First-principles data

2H-InCuO$_2$, under 3 GPa by GGA-PBE → mean atomic volume 13.9 A^3/atom [experiment: InCuO2 (R-3m) at ambient pressure: volume 13.60 Å³/atom (diffraction)]